1. KCuH3 [I4/mcm], +3% biaxial strain in the (001) plane: PBE (remark: without LO-TO splitting) highest Γ-point phonon frequency 1560 cm^-1
2. LiAg2Cd [Fm-3m, #225]: r2SCAN density of states within about 0.2 eV of the Fermi energy 0.296 states/eV per atom, mean Fermi velocity ⟨v_F⟩ 12.08 10⁵ m/s
3. WGeSi [Cm]: PBE theoretical energy gap 0.00 eV
4. PdNi3Ge4 [Pm, #6]: r2SCAN (remark: doubtful: it includes the strain energy of another functional's geometry) ΔH_f -0.29 eV/atom
5. GaBNP [P-6m2, #187]: optB86b-vdW mean atomic volume 15.7 Å³ per atom
6. NbMoCo6 [P-6m2, #187]: LAK (remark: doubtful) net magnetization 0.49 Bohr magnetons per atom
7. rock-salt ScS [Fm-3m], +4.5% biaxial strain in the (111) plane, other dimensions held: PBE density of states within about 0.2 eV of the Fermi energy 0.609 states/eV per atom, mean Fermi velocity ⟨v_F⟩ 6.332 10⁵ m/s, E_strained − E_unstrained 44.01 meV atom⁻¹, direction-averaged in-plane stress σ_ip (positive for tension) 8.166 GPa
8. VSi [Amm2, #38]: r2SCAN ΔH_f -0.34 eV/atom
9. In2CS [R3m, #160]: PET-MAD-S 1.6 (machine-learned potential) incompressibility 73 GPa
10. Mg5Zn [P2/m, #10]: PBE (remark: doubtful) density of states within about 0.4 eV of the Fermi energy 0.334 states/eV per atom
11. NaCuS [P4/nmm, #129], on the lattice of NaCuSe: HSE06 theoretical E_g (direct) 1.226 eV
12. TaC [Fm-3m, #225], on the lattice of VC: PBEsol incompressibility 795 GPa [experiment: unstrained TaC (rock salt, Fm-3m): bulk modulus 283 GPa (single crystal, from measured single-crystal elastic constants)]
13. MnFeTe2 [P-3m1, #164], -1% biaxial strain in the (0001) plane: MACE-MPA-0 (machine-learned potential) mean atomic volume 20.5 Å³ per atom
14. Ba2MnNiO6 [P4/mmm, #123]: MACE-MPA-0 (machine-learned potential) C44 74.31 GPa
15. perovskite KTaO3: PBE theoretical energy gap 2.22 eV [experiment: band gap 3.55 eV (295 K, spectroscopic ellipsometry)]
16. WZrTiS6, 2D sheet: PW91 ΔH_f -1.16 eV/atom